Simulation summary

PuB2C in R-3m, +3% biaxial strain in the (10-10) plane by PBEsol → magnetization M 1.2 μB/atom
tetragonal MnGe4S5 in I4, tetragonal, AFM, alternating (110) planes by r²SCAN → magnetization M 0.0 μB/atom
tetragonal USbSe in P4/nmm, tetragonal by LDA (VWN) → magnetization M 0.8 μB/atom [expt.: saturation moment per atom 0.56 μB (5 K, spontaneous moment from easy-axis magnetisation)]
tetragonal MnH2 in I4/mmm, tetragonal by optB88-vdW (remark: not the ground state) → magnetization M 0.0 μB/atom
tetragonal CoRb2F4 in I4/mmm, tetragonal, +2% strain applied along the [110] axis by r²SCAN → magnetization M 0.4 μB/atom
orthorhombic MnTe5 in Cmmm, orthorhombic by PBEsol (remark: not the ground state) → magnetization M 0.6 μB/atom
GdCoPb5 in P4/mmm, +1% biaxial strain in the (001) plane by HSE06 → magnetization M 1.3 μB/atom
cubic Co2Ta in Fd-3m, cubic, at 12 GPa by WC → magnetization M 0.1 μB/atom